First-principles data

[LDA+SOC] ScFe6Ge6 (P6/mmm) (remark: not the ground state): density of states within about 0.4 eV of the Fermi level = 1.032 states/eV per atom, largest spin moment on one atom = 1.324 μB, largest orbital moment on one atom, in size = 0.056 μB [experiment: ordered moment = 1.52 μB (for Fe, 2 K, powder neutron diffraction)]
[PBEsol] Zr2Mo2C3 (R3m), neutral Zr vacancy (6-fold site), 28-atom cell: density of states within about 0.4 eV of the Fermi level = 0.533 states/eV per atom
[HSE12s] RuSn2 (I4/mcm), Au substituting for Ru, 1 in 8: density of states within about 0.4 eV of the Fermi level = 0.381 states/eV per atom
[optPBE-vdW] vanadium cobalt nickel silicide (V₂CoNiSi₂) (P-4m2, No. 115), neutral point defect Va_Co, cell size N_atoms = 24: density of states within about 0.4 eV of the Fermi level = 0.869 states/eV per atom, largest spin moment on one atom = 0.000 μB